Computed values

HSE run on BaZrN2 (P4/nmm) finished: calculated E_g = 2.0 eV [experiment: band gap = 1.97 eV (polycrystal, optical absorption edge)]
HSE run on Ca3NP (P63/mmc) finished: V/N = 21 A^3/atom [experiment: Ca3NP (Pm-3m): volume = 21.16 Å³/atom (diffraction)]
rSCAN run on vanadium diboride (VB2) (R-3m) finished: density of states N(E) averaged over approximately E_F ± 0.2 eV = 0.186 states/eV per atom
HSE run on Nb2VCu (Ama2) finished: density of states N(E) averaged over approximately E_F ± 0.2 eV = 0.598 states/eV per atom, spin polarisation near the Fermi level = 21.16 %, maximum atom-resolved spin moment = 1.565 Bohr magnetons
HSE run on Sc2RhNi (P4/mmm) finished: density of states N(E) averaged over approximately E_F ± 0.2 eV = 0.386 states/eV per atom, Fermi velocity averaged over the Fermi surface = 6.474 10⁵ m/s, Hill-averaged shear modulus G_H = 53.30 GPa, isotropic Young's modulus in the Voigt–Reuss–Hill (VRH) scheme = 140.8 GPa, elastic modulus C11 = 213.9 GPa, elastic modulus C12 = 82.85 GPa
DFT-LDA run on YCuMnGe2 (I-4m2) finished: V/N = 16 A^3/atom
PET-OMat-S (machine-learned potential) run on LaYRuPd (F-43m) finished: V/N = 22 A^3/atom
r²SCAN run on SrZn3 (R-3m) finished: density of states N(E) averaged over approximately E_F ± 0.2 eV = 0.445 states/eV per atom, Fermi velocity averaged over the Fermi surface = 7.104 10⁵ m/s, Drude plasma energy ħω_p averaged over directions = 5.956 eV, intraband plasma energy for polarisation parallel to the basal plane = 6.862 eV, intraband plasma energy for polarisation parallel to the c axis = 3.501 eV, ⟨ρλ⟩ (orientational average) = 12.60 10⁻¹⁶ Ω m²
PET-OMat-S (machine-learned potential) run on W3TiC2Si2 (P3m1) finished: lowest ω_opt(Γ) (< 0 if imaginary) = 71.53 cm⁻¹
LAK run on RaSe2 (C2/c) (remark: doubtful: it includes the strain energy of another functional's geometry) finished: formation energy = -1.5 eV atom⁻¹
GGA-PBEsol run on CuGaSe2 (I-42m) finished: V/N = 23 A^3/atom [experiment: CuGaSe2 (I-42d): volume = 21.76 Å³/atom (293 K, diffraction)]
SevenNet-l3i5+D3(BJ) (machine-learned potential) run on CuAu-type copper indium disulfide, +3% biaxial strain in the (110) plane finished: lowest ω_opt(Γ) (< 0 if imaginary) = 60.54 cm⁻¹